DFT results

formula  space group  system  theory  remark  result  measured
Ti2NbN3  I4/mmm  (001) surface, 6.5 Å film  PET-OMat-S (machine-learned potential)  -  surface energy γ 1.15 J/m2  -
PdNi2  I4/mmm  -  MEAM (force field)  -  elastic tensor component C44 103.4 GPa; Voigt-Reuss-Hill Poisson ratio ν_VRH 0.326; longitudinal sound speed in the polycrystalline material 5.335 km s⁻¹; vt (polycrystal) 2.713 km s⁻¹; Debye temperature derived from elastic moduli 391.4 K  -
InGaAsSb  R3m  -  r2SCAN+SOC  -  average DOS within approximately ±0.2 eV of the Fermi level 0.057 states/eV per atom  -
hexagonal yttrium disilicide  -  -  WC  doubtful: it includes the strain energy of another functional's geometry  enthalpy of formation -0.63 eV/atom  -
Sr2Ca2AsPBr2  I4/mmm  -  GGA-PBEsol  -  D_calc 3.884 g/cm3; avg. NN distance rNN 2.991 angstrom; length of lattice vector a 6.086 angstrom; lattice constant c 12.03 angstrom; mean nearest-neighbour (NN) distance of arsenic for a coordination number of 6 3.050 angstrom; mean nearest-neighbour (NN) distance of phosphorus for a coordination number of 6 3.012 angstrom  -
Mg2SnSiN4  I-4  substitutional In on the Si site, under +3% of biaxial strain in the (001) plane, 1 in 4  GGA-PBEsol  -  energy of substitution 5.50 eV  -
ordered Sc0.5In0.5N  P4/mmm  -  SevenNet-0 (machine-learned potential)  -  bulk modulus B0 185 GPa  -
tin(IV) nitride (Sn3N4)  P31c  neutral Sn monovacancy (site 2 of 2), 28-atom cell  r²SCAN  -  cell spin magnetic moment 4 Bohr magnetons; maximum site-projected spin moment 1.007 Bohr magnetons  -
orthorhombic zinc silicon nitride  Pna21  (100)-oriented surface, 7.9 Å film  HSE  -  computed band gap Eg 3.25 eV  -
NbMoN2  P-6m2  (11-20) surface, 5.9 Å film  GGA-PBEsol  -  work function 4.06 eV  -
ordered Hf0.5Ti0.5O2  I-4m2  (100)-oriented surface, 3.9 Å film  LDA  -  ionization potential (IP) 7.49 eV  -
Nb3Ga2  P4/mbm  -  GGA-PBE  -  length of lattice vector a 6.945 angstrom; lattice constant c 3.515 angstrom; D_calc 8.191 g/cm3; avg. NN distance rNN 2.593 angstrom; shortest interatomic distance 2.492 angstrom  a = 6.922, c = 3.5 Å (diffraction)